{"compound": "AsRuO3", "space_group": "R3m", "system": "-0.8% biaxial strain in the (0001) plane", "method": "DFT-PBE", "DOS within ~0.2 eV of EF [states/eV per atom]": 0.623}
{"compound": "Al1 Ga1 N2", "space_group": "#10", "method": "DFT-PBEsol", "calculated band-gap energy [eV]": 0.2}
{"compound": "hcp Al", "lab value": "Al (fcc, Fm-3m): shear modulus 27 GPa, Young's modulus 70 GPa", "method": "DFT-PBEsol", "DOS within ~0.2 eV of EF [states/eV per atom]": 0.418, "mean Fermi speed [10⁵ m/s]": 14.72, "polycrystalline shear modulus in the Voigt-Reuss-Hill approximation [GPa]": 24.51, "Hill Young's modulus EH [GPa]": 66.74, "stiffness matrix element C11 [GPa]": 132.3, "stiffness matrix element C12 [GPa]": 65.40}
{"compound": "CoAgSi2", "space_group": "Pmn21", "method": "DFT-r2SCAN", "DOS within ~0.2 eV of EF [states/eV per atom]": 0.391}
{"compound": "Ge2 Se1 Te1", "space_group": "#11", "system": "[010], [100] shear strain component = +1.2%", "method": "DFT (LDA)", "strain energy per atom [meV/atom]": 0.697, "shear stress component [GPa]": 0.768}
{"compound": "Si4 Ta2 Ti1 V1", "space_group": "#25", "method": "DFT-PBEsol", "volume per atom [Å3/atom]": 15}
{"compound": "Bi1 Na1 O6 Zr2", "space_group": "#146", "system": "biaxially strained by -2% in the (101̄0) plane", "method": "DFT-PBEsol", "lowest zone-center optical phonon frequency (negative if imaginary) [cm^-1]": 118.0, "average high-frequency dielectric constant": 5.360, "n_avg (long-wavelength limit, mean over directions)": 2.315}
{"compound": "sulvanite-type Cu₃TaS₄", "method": "DFT-HSE06", "calculated minimum direct band gap [eV]": 3.466}
{"compound": "C2 Na2 Pd1", "space_group": "#164", "system": "biaxially strained by +2.4% in the (0001) plane", "method": "DFT-PBEsol", "remark": "doubtful", "reciprocal of the direction-averaged inverse hole effective mass [mₑ]": 0.723}
{"compound": "N8 Sn3 Zr3", "space_group": "#146", "method": "PET-OMat-S (machine-learned potential)", "polycrystalline shear modulus in the Voigt-Reuss-Hill approximation [GPa]": 32.55, "Hill Young's modulus EH [GPa]": 89.42, "stiffness matrix element C11 [GPa]": 173.3, "stiffness matrix element C12 [GPa]": 91.62, "stiffness matrix element C13 [GPa]": 85.65, "stiffness matrix element C33 [GPa]": 188.9}
{"compound": "Mg1 S2 Se1 Zn2", "space_group": "#156", "system": "+3% biaxial (0001) strain at constant perpendicular cell length", "method": "HSE06@PBE", "calculated band-gap energy [eV]": 2.4}
{"compound": "Co1 Ni2 P3", "space_group": "#36", "method": "DFT-PBE", "unit-cell edge length a [Å]": 10.16, "b-axis length [Å]": 5.861, "unit-cell edge length c [Å]": 4.914}
{"compound": "Al1 Mn2 Nb1", "space_group": "#225", "method": "LDA (VWN)", "magnetic moment per atom [μ_B/atom]": 0.5}
{"compound": "Bi1 I3", "space_group": "#162", "method": "DFT (LDA)", "polycrystalline shear modulus in the Voigt-Reuss-Hill approximation [GPa]": 6.44, "Hill Young's modulus EH [GPa]": 16.47, "stiffness matrix element C11 [GPa]": 26.41, "stiffness matrix element C12 [GPa]": 9.25, "stiffness matrix element C13 [GPa]": 6.04}
{"compound": "Sr2BiNbO6", "space_group": "Amm2", "method": "DFT-r2SCAN", "volume per atom [Å3/atom]": 23}
{"compound": "Cu1 K1 N2 W1", "space_group": "#115", "method": "SCAN", "DOS within ~0.2 eV of EF [states/eV per atom]": 0.546}
{"compound": "NiSi", "space_group": "Pmmn", "system": "at 8 GPa", "method": "MACE-MPA-0 (machine-learned potential)", "remark": "doubtful: it relaxed to a cell whose proportions differ from the given one's by over 8%", "lowest zone-center optical phonon frequency (negative if imaginary) [cm^-1]": 166.4}
{"compound": "Fe1 Ni6 Pt1", "space_group": "#225", "system": "biaxially strained by -1.5% in the (001) plane", "method": "PET-OMat-S (machine-learned potential)", "strain energy per atom [meV/atom]": 4.305, "average in-plane stress (σxx + σyy)/2 (tensile > 0) [GPa]": -4.055}
{"compound": "MoSiC2", "space_group": "P3m1", "method": "AM05", "volume per atom [Å3/atom]": 11}
{"compound": "Fe1 Ga1 O6 Sb2", "space_group": "#146", "system": "biaxially strained by -3% in the (0001) plane", "method": "DFT-HSE06", "magnetic moment per atom [μ_B/atom]": 0.5}
{"compound": "orthorhombic perovskite LaScO₃", "system": "uniaxial strain ∥ [100]: +1.5%", "method": "DFT-r2SCAN", "remark": "without LO-TO splitting", "ω_max(Γ) [cm^-1]": 661}
{"compound": "C1 Co2 S1 W2", "space_group": "#31", "method": "PW91", "remark": "doubtful: it includes the strain energy of another functional's geometry", "formation energy from the elements [eV atom⁻¹]": 0.1}
{"compound": "rock-salt TiC", "space_group": "Fm-3m", "method": "PW91+SOC", "DOS within ~0.2 eV of EF [states/eV per atom]": 0.143}
{"compound": "AuAgTl6", "space_group": "R-3m", "method": "DFT-r2SCAN", "remark": "doubtful", "DOS within ~0.2 eV of EF [states/eV per atom]": 0.435}
{"compound": "O4 Ta1 Y1", "space_group": "#115", "system": "4.5 GPa", "lab value": "O4 Ta1 Y1 (C2/c) at ambient pressure: band gap 5.0 eV (transmittance)", "method": "GW (G0W0 from PBE)", "calculated minimum direct band gap [eV]": 4.257}
{"compound": "B1 In1 Sb2", "space_group": "#115", "system": "biaxially strained by -1% in the (001) plane", "method": "DFT-PBEsol", "DOS within ~0.2 eV of EF [states/eV per atom]": 0.158}
{"compound": "Cu", "lab value": "volume 11.81 Å³/atom (diffraction)", "method": "DFT-PBEsol", "volume per atom [Å3/atom]": 11}
{"compound": "Ti6C5N", "space_group": "P-3m1", "method": "SevenNet-0 (machine-learned potential)", "polycrystalline shear modulus in the Voigt-Reuss-Hill approximation [GPa]": 152.7, "Hill Young's modulus EH [GPa]": 386.6, "stiffness matrix element C11 [GPa]": 469.8, "stiffness matrix element C12 [GPa]": 169.8, "stiffness matrix element C13 [GPa]": 187.8, "stiffness matrix element C33 [GPa]": 446.0}
{"compound": "Si1 Sn1", "space_group": "#119", "system": "4 GPa", "method": "DFT-r2SCAN", "volumetric change [%]": -4.927}
{"compound": "Ag1 La1 O1 S1", "space_group": "#156", "method": "GW (G0W0 from PBE)", "calculated minimum direct band gap [eV]": 0.909}
{"compound": "BeZn3S4", "space_group": "P3m1", "system": "-1% biaxial strain in the (11-20) plane", "method": "DFT-PBEsol", "effective mass of electrons [mₑ]": 0.21}
{"compound": "ZnZr2", "space_group": "I4/mmm", "lab value": "a = 3.3, c = 11.26 Å (MoSi2 type)", "method": "DFT (LDA)", "density ρ [g cm⁻³]": 7.185, "mean nearest-neighbour distance [Å]": 2.862, "unit-cell edge length a [Å]": 3.132, "unit-cell edge length c [Å]": 11.68, "mean bond length between the Zn site and its 8 nearest neighbours [Å]": 2.862}